First-principles data

LaPt2GeSi (Pmm2) was studied in PET-OMat-S (machine-learned potential) (remark: without LO-TO splitting), where its highest optical phonon frequency at Γ equals 323 cm⁻¹.
Experimentally, unstrained Al2O3 (corundum, R-3c) has a highest zone-centre phonon of 751 cm⁻¹ (ceramic, Raman backscattering). Al₂O₃ (C2/m, monoclinic) (at the lattice parameters of Ga₂O₃) was studied in DFT-PBE (remark: without LO-TO splitting), where its highest optical phonon frequency at Γ equals 697 cm⁻¹.
A sheet of NbTe2 was studied in DFT-r2SCAN (remark: without LO-TO splitting), where its highest optical phonon frequency at Γ equals 246 cm⁻¹.
Within DFT-PBEsol, ordered Mg₀.₅Cd₀.₅F₂ (Cmmm, orthorhombic) (+3% equibiaxial strain in (010), other strain components zero) (remark: without LO-TO splitting) is found to have a highest optical phonon frequency at Γ of 452 cm⁻¹.
Within DFT-PBE, 2H-AlP (uniaxially strained by +3% along [1-100]) (remark: without LO-TO splitting) is found to have a highest optical phonon frequency at Γ of 417 cm⁻¹.
Within PET-OMat-S (machine-learned potential), SbTaC2 (P63mc) (remark: without LO-TO splitting) is found to have a highest optical phonon frequency at Γ of 709 cm⁻¹.
ordered HgSe₀.₄Te₀.₆ (R3m, rhombohedral) ((001)-plane biaxial strain: +3%) was studied in Stillinger-Weber (force field) (remark: without LO-TO splitting), where its highest optical phonon frequency at Γ equals 196 cm⁻¹.
Within PW91, NaIn2 (I4/mmm) (remark: without LO-TO splitting) is found to have a highest optical phonon frequency at Γ of 113 cm⁻¹.
WO₃ (P-42₁m, tetragonal) (uniaxially strained by +1.5% along [110]) was studied in DFT-PBEsol (remark: without LO-TO splitting), where its highest optical phonon frequency at Γ equals 1030 cm⁻¹.
Within PET-OMat-S (machine-learned potential), ZnMgPI (P3m1, trigonal) (remark: without LO-TO splitting) is found to have a highest optical phonon frequency at Γ of 370 cm⁻¹.
Within rigid-ion Morse (force field), MgCo3O4 (Cm) (remark: without LO-TO splitting) is found to have a highest optical phonon frequency at Γ of 608 cm⁻¹.
TiAs (Fm-3m, cubic) ((001)-plane biaxial strain: -1.5%) was studied in PET-OMat-S (machine-learned potential) (remark: without LO-TO splitting), where its highest optical phonon frequency at Γ equals 283 cm⁻¹.
Experimentally, unstrained ZnS (F-43m) has a highest zone-centre phonon of 276.9 cm⁻¹ (inelastic neutron scattering at room temperature). Within WC, zinc blende ZnS (F-43m, cubic) ((111)-plane biaxial strain: -1%) (remark: without LO-TO splitting) is found to have a highest optical phonon frequency at Γ of 293 cm⁻¹.
Within SevenNet-l3i5 (machine-learned potential), ordered Sn₀.₅Si₀.₅S₂ (C2, monoclinic) (remark: without LO-TO splitting) is found to have a highest optical phonon frequency at Γ of 494 cm⁻¹.
Within DFT-PBEsol, ordered CsO₃I₀.₅Br₀.₅ (Cm, monoclinic) ((001)-plane biaxial strain: -3%) (remark: without LO-TO splitting) is found to have a highest optical phonon frequency at Γ of 784 cm⁻¹.
HgPt₃ (Pm-3m, cubic) was studied in DFT (LDA) (remark: without LO-TO splitting), where its highest optical phonon frequency at Γ equals 186 cm⁻¹.
SnTiBa₂O₆ (Fm-3m, cubic) was studied in DFT (LDA) (remark: without LO-TO splitting), where its highest optical phonon frequency at Γ equals 766 cm⁻¹.
Within DFT-r2SCAN, ordered AlP₀.₅As₀.₅ (P3m1, trigonal) (remark: without LO-TO splitting) is found to have a highest optical phonon frequency at Γ of 470 cm⁻¹.
ordered In₀.₂₅Ga₀.₇₅As (Amm2, orthorhombic) ((001)-plane biaxial strain: +1.5%) was studied in SevenNet-0 (machine-learned potential) (remark: without LO-TO splitting), where its highest optical phonon frequency at Γ equals 214 cm⁻¹.
Within DFT-r2SCAN, a sheet of TiSnSSe3 (+2% uniaxial strain along a shortest lattice vector) (remark: without LO-TO splitting) is found to have a highest optical phonon frequency at Γ of 320 cm⁻¹.
Within DFT (LDA), L10 CuNi ((100)-plane biaxial strain: +4.5%) (remark: without LO-TO splitting) is found to have a highest optical phonon frequency at Γ of 253 cm⁻¹.
Within PET-OMat-S (machine-learned potential), PdBi (P63/mmc) (remark: without LO-TO splitting) is found to have a highest optical phonon frequency at Γ of 155 cm⁻¹.
Sn₆S₅Se (P-3m1, trigonal) was studied in DFT (LDA) (remark: without LO-TO splitting), where its highest optical phonon frequency at Γ equals 229 cm⁻¹.
Within MACE-MPA-0 (machine-learned potential), TiCa₃O₅ (I4/mcm, tetragonal) (remark: without LO-TO splitting) is found to have a highest optical phonon frequency at Γ of 809 cm⁻¹.